In the lab, NaBaP (P-62m) shows a = 7.94, c = 4.676 Å (diffraction). PBEsol gives NaBaP (P-62m) a lattice constant a of 7.853 Å, a lattice constant c of 4.630 Å, a density of 3.854 g/cm³, a mean distance to the nearest neighbour of 3.088 Å and a shortest distance between two atoms of 2.997 Å.
SCAN gives CoCu (P-6m2) a density of states within about 0.4 eV of the Fermi level of 0.539 states/eV per atom, a spin polarisation near the Fermi level of -49.46 % and a largest spin moment on one atom of 1.816 μB.
PBE gives neutral Al_Mg in MgAl2 (Fd-3m) (Mg-rich limit, 48-atom supercell) (remark: doubtful: it includes the strain energy of another functional's geometry) a formation energy of 0.43 eV.
r2SCAN gives HfZr2TiSO7 (C2) (remark: doubtful) a hole mass (harmonic mean over directions) of 1.366 m_e.
r2SCAN predicts that a neutral Na vacancy in Na2Sb4O11 (R-3c) (34-atom cell) has a net spin moment of the cell of 1.007 μB and a largest spin moment on one atom of 0.126 μB.
PBEsol gives CsYHgS3 (Cmcm) a mean electron effective mass of 0.31 m_e.
r2SCAN predicts that Cu_Pt in K2PtC2 (P-3m1) (on 1 of 6 sublattice sites) has a lattice constant a of 5.140 Å, a lattice constant c of 5.171 Å, a mean distance from the doped site to its 2 nearest neighbours of 1.887 Å and a change in volume per atom of -0.279 %.
PBEsol predicts that neutral V_Si (site 1 of 5) in Ge7Si5 (Cm) (periodic cell with 36 atoms) has a mean outward shift of the defect site's first shell of neighbours of -0.307 Å and a largest shift of a host atom of 0.478 Å.